Task: estimate the DFT (r2SCAN) result for CuPt2Zr [P4/mmm, tetragonal].
Answer: bulk modulus 203 GPa

Task: estimate the evGW0 result for ZnMgGe2As4 [I-4, tetragonal].
Answer: calculated band gap 1.39 eV

Task: estimate the hybrid DFT (HSE06) result for AlSr2NaP3 [C2/m, monoclinic].
Answer: calculated least direct gap 0.97 eV

Task: estimate the r2SCAN+rVV10 result for MnPd7 [Fm-3m].
Answer: magnetic moment 0.84 μB per atom

Q: What does r2SCAN+U give for brannerite-type ZnV2O6 [C2/m]?
A: The magnetic moment is 0.00 μB per atom.

Task: estimate the DFT (r2SCAN) result for Y4AsSe3 [I4/mmm, tetragonal].
Answer: density 5.75 g/cm³, energy above competing phases 2 meV/atom, cohesive energy 5.37 eV/atom and states at Fermi level 0.40 per eV per atom

Task: estimate the r2SCAN+D4 result for PtS2 [R-3m, rhombohedral].
Answer: calculated least direct gap 1.40 eV

Q: What does hybrid DFT (HSE06) give for Nb8RaO14 [Pbam, orthorhombic]?
A: The calculated band gap is 0.86 eV.

Task: estimate the r2SCAN+rVV10 result for the (31-1) surface of In3SbTe3 [Cm].
Answer: surface energy 0.42 J/m²

Task: estimate the hybrid DFT (HSE06) result for Al10CdO16 [R3m, rhombohedral].
Answer: lattice thermal conductivity in its best direction at 300 K by the Boltzmann equation in HSE06 11.53 W/(m K) and rise in the lattice thermal conductivity in HSE06 at 300 K with one isotope of each element 0.92 %

Task: estimate the optB88-vdW result for VAgOF4 [P21/c, monoclinic].
Answer: calculated least direct gap 1.61 eV

Task: estimate the r2SCAN, without spin-orbit coupling, over all directions result for RbCaF3 [Pm-3m].
Answer: electron effective mass 0.52 electron masses

Task: estimate the DFT (r2SCAN) result for a (14-50) slab of MoV6 [R-3, rhombohedral].
Answer: surface energy 2.72 J/m²

Q: What does DFT-PBEsol give for a (001) slab of Mo2Ti2C3 [C2/m, monoclinic]?
A: The surface energy is 2.80 J/m².

Q: What does r2SCANh give for NbTa3Li4O12 [R3, rhombohedral]?
A: The calculated band gap is 5.06 eV.
Measurements on LiNb0.25Ta0.75O3 (alloy, R3c) find a band gap of 4.18 eV (diffuse reflectance).

Task: estimate the hybrid DFT (HSE06) result for Ba3ZnO4 [R-3c].
Answer: formation energy -2.31 eV per atom